Simulation summary

Compound  Symmetry  Case  Functional  Remark  ω_max(Γ) [cm-1]  observed
tetragonal Mn2AlAu  P4/mmm, No. 123  -  PET-OMat-S (machine-learned potential)  without LO-TO splitting  280  -
orthorhombic MnFe3PtNi  Pmm2, No. 25  -  PET-OMat-S (machine-learned potential)  without LO-TO splitting  260  -
Ge3Si2C  Cm  -  PET-OMAD-S (machine-learned potential)  without LO-TO splitting  606  -
tetragonal Y2Pt5Si2  P4/mmm, No. 123  -  HSE06  without LO-TO splitting  445  -
monoclinic LuSc2InN4  P2/m, No. 10  -  PBEsol  without LO-TO splitting  610  -
orthorhombic MnGa2BiO8  Cmmm, No. 65  -  PBEsol  without LO-TO splitting  728  -
Ag3Sb2  Ibam  -  PBEsol  without LO-TO splitting  181  -
YCuO3  Pbcm  -  MACE-MPA-0 (machine-learned potential)  without LO-TO splitting  623  -
tetragonal Li2MnCl4  I-4, No. 82  -  PET-OMat-S (machine-learned potential)  without LO-TO splitting  339  -
monoclinic Pd2NiSn4  C2/m, No. 12  -  MACE-MPA-0 (machine-learned potential)  without LO-TO splitting  186  -
monoclinic C6H2F4 (tetrafluorobenzene)  P21/c, No. 14  pressure: 8 GPa  rVV10  without LO-TO splitting  3252  -
monoclinic CeBiO2Te  P21/m, No. 11  -  MACE-MPA-0 (machine-learned potential)  without LO-TO splitting  426  -
rhombohedral ordered Cd0.5Zn0.5S0.25Se0.75  R3m, No. 160  -  PET-OMAD-S (machine-learned potential)  without LO-TO splitting  285  -
KMn2Br7  Cmmm  -  PBEsol  not the ground state; without LO-TO splitting  285  -
trigonal KLi2IrH6  P-3m1, No. 164  -  SevenNet-0 (machine-learned potential)  without LO-TO splitting  2096  -
monoclinic ordered Mg0.4Cd0.4Zn0.2O  Cm, No. 8  -  MACE-MPA-0 (machine-learned potential)  without LO-TO splitting  529  -
trigonal Fe9Al2Zn  P-3m1, No. 164  -  PBEsol  without LO-TO splitting  380  -
ScHf2NbO8  I-4m2  -  MACE-MPA-0+D3(BJ) (machine-learned potential)  without LO-TO splitting  957  -
triclinic C12H4F4Cl2O2  P-1, No. 2  pressure: 4 GPa  r2SCAN+D3(BJ)  without LO-TO splitting  3250  -
C16H6S6  C2/c  at 6 GPa  r2SCAN+D3(BJ)  without LO-TO splitting  3294  -
rhombohedral Sr2CuO2I  R-3m, No. 166  -  PBEsol  without LO-TO splitting  642  -
tetragonal MnCo4Pd4  I4/mmm, No. 139  -  MACE-MPA-0 (machine-learned potential)  without LO-TO splitting  242  -
orthorhombic ordered Zn0.5Hg0.5S0.25Se0.5Te0.25  Amm2, No. 38  -  MACE-MPA-0 (machine-learned potential)  without LO-TO splitting  205  -
monoclinic Cu2CdGeS3Se  Cm, No. 8  -  PBEsol  without LO-TO splitting  359  -
orthorhombic Ni4P2O9  Pnma, No. 62  -  r²SCAN  without LO-TO splitting  1233  -
tetragonal TiTa4Cr5  P4/mmm, No. 123  -  PET-OMat-S (machine-learned potential)  without LO-TO splitting  269  -
orthorhombic Ta3Mo5  Imm2, No. 44  -  PET-OMAD-S (machine-learned potential)  without LO-TO splitting  252  -
TaFe2  Fd-3m  -  HSE06  without LO-TO splitting  385  -
CClN  I4mm  -  r2SCAN+D3(BJ)  without LO-TO splitting  2253  CClN (Pmmn): highest zone-centre phonon 2210 cm⁻¹ (polycrystal, 78 K, Raman)
hexagonal Sc5Ni  P63/mmc, No. 194  -  MACE-MPA-0 (machine-learned potential)  without LO-TO splitting  236  -
trigonal BeCdHgSe3  P3m1, No. 156  -  MACE-MPA-0 (machine-learned potential)  without LO-TO splitting  507  -
SnAl2O4  Cmcm  -  SevenNet-l3i5+D3(BJ) (machine-learned potential)  without LO-TO splitting  673  -